Computed values

Task: estimate the GLLB-SC result for hexagonal CdPbSe2 (space group P63mc, hexagonal) (uniaxially strained by -4.5% along [11-20]).
Answer: hole mass (harmonic mean over directions) 0.375 m_e

Q: What does PET-OMat-S (machine-learned potential) give for orthorhombic Mn2Hf2N (space group Cmmm, orthorhombic) (remark: without LO-TO splitting)?
A: The highest zone-center phonon is 658 cm⁻¹.

Task: estimate the PBEsol result for TlFeCl6 (space group R-3).
Answer: largest spin moment on one atom 3.747 μB

Q: What does PET-OMAD-S (machine-learned potential) give for monoclinic Al6Zr (space group C2/m, monoclinic) (constrained to the TiAl6 lattice)?
A: The shear modulus (Hill average) is 17.88 GPa, the Young's modulus (Hill average) is 50.74 GPa, the Poisson's ratio (Hill average) is 0.419, the longitudinal speed of sound in a polycrystal is 5.875 km/s, the transverse speed of sound in a polycrystal is 2.192 km/s and the elastic Debye temperature is 293.1 K.

Task: estimate the PBEsol result for tetragonal Pd4TiHf (space group P42/mmc, tetragonal).
Answer: density 11.50 g/cm³, mean distance to the nearest neighbour 2.682 Å, lattice constant a 6.609 Å and lattice constant c 8.620 Å

Q: What does r2SCAN give for Zr4MoN5 (space group R-3m)?
A: The formation energy is -1.63 eV per atom.

Q: What does PBEsol give for tetragonal Zn6CuMn (space group P4/mmm, tetragonal) ((001)-plane biaxial strain: +3%)?
A: The density of states within about 0.2 eV of the Fermi level is 0.329 states/eV per atom, the spin polarisation near the Fermi level is -19.09 %, the largest spin moment on one atom is 2.992 μB, the energy relative to the unstrained cell is 5.816 meV/atom and the mean in-plane stress, positive in tension is 2.212 GPa.

Task: estimate the HSE06 result for reidite (zirconium silicate) ((110)-plane biaxial strain: -0.75%).
Answer: volume 9.7 Å³ per atom
Measurements on unstrained ZrSiO4 (I41/a) find a volume of 9.81 Å³/atom (diffraction).

Task: estimate the r2SCAN+D3(BJ) result for triclinic C14H4S12 (space group P-1, triclinic) (uniaxially strained by +1% along [010]).
Answer: electron effective mass 2.52 electron masses

Task: estimate the r2SCAN result for rhombohedral bismuth (space group R-3m, rhombohedral) (uniaxially strained by -1.5% along [11-20]) (remark: doubtful: the k-mesh, or the interpolation on it, may be too coarse).
Answer: density of states within about 0.2 eV of the Fermi level 0.076 states/eV per atom

Q: What does r2SCAN give for tetragonal AgCoTi6 (space group I4/mmm, tetragonal)?
A: The density of states within about 0.2 eV of the Fermi level is 1.047 states/eV per atom, the shear modulus (Hill average) is 50.74 GPa, the Young's modulus (Hill average) is 134.9 GPa, the elastic constant C11 is 194.0 GPa, the elastic constant C12 is 93.76 GPa and the elastic constant C13 is 116.7 GPa.

Q: What does HSE06 give for monoclinic In5Zn2Hf4 (space group P2/m, monoclinic)?
A: The formation energy is -0.24 eV per atom.

Q: What does HSE06 give for orthorhombic Ni7PtB4 (space group Cmm2, orthorhombic)?
A: The density of states within about 0.4 eV of the Fermi level is 0.373 states/eV per atom.

Task: estimate the PBEsol result for rhombohedral PdPtSb4 (space group R-3m, rhombohedral).
Answer: theoretical band gap 0.00 eV

Q: What does PBEsol give for rhombohedral In2CaGeO6 (space group R-3, rhombohedral) (R-3 ordered phase, 40% dissimilar pairs)?
A: The volume is 13.2 Å³ per atom.

Q: What does MACE-MPA-0 (machine-learned potential) give for CdHgZn2S4 (space group I-42m)?
A: The volume is 23.2 Å³ per atom.

Q: What does Stillinger-Weber (force field) give for Zn4Cd6SeSTe8 (space group P1) (-1% biaxial strain in the (001) plane)?
A: The energy relative to the unstrained cell is 1.549 meV/atom and the mean in-plane stress, positive in tension is -0.834 GPa.

Q: What does MACE-MPA-0 (machine-learned potential) give for monoclinic Ta2VTiHfC5 (space group Pm, monoclinic) ((001)-plane biaxial strain: +0.8%)?
A: The volume is 11.0 Å³ per atom.

Task: estimate the HSE06 result for tetragonal Al2Rh3Mo (space group P4/mmm, tetragonal).
Answer: shear modulus (Hill average) 146.1 GPa, Young's modulus (Hill average) 366.3 GPa, elastic constant C11 465.6 GPa, elastic constant C12 118.1 GPa, elastic constant C13 166.8 GPa and elastic constant C33 399.6 GPa

Q: What does HSE06 give for W2MoCo3 (space group Pmm2) (+2.4% biaxial strain in the (010) plane, other dimensions held)?
A: The theoretical band gap is 0.00 eV.

Task: estimate the MACE-MPA-0 (machine-learned potential) result for trigonal GaCuNi3Ca2Si (space group P3m1, trigonal).
Answer: elastic constant C44 22.85 GPa, Poisson's ratio (Hill average) 0.269, longitudinal speed of sound in a polycrystal 4.930 km/s, transverse speed of sound in a polycrystal 2.771 km/s and elastic Debye temperature 350.5 K

Task: estimate the LDA result for tetragonal Ta2Y3N5O2 (space group I4/mmm, tetragonal) (pressure: 15 GPa).
Answer: theoretical band gap 0.17 eV

Task: estimate the r2SCAN result for monoclinic Ag3Mo5 (space group C2/m, monoclinic).
Answer: density of states within about 0.2 eV of the Fermi level 0.811 states/eV per atom

Task: estimate the PBEsol result for orthorhombic Co3Pt (space group Imm2, orthorhombic).
Answer: elastic Debye temperature 446.0 K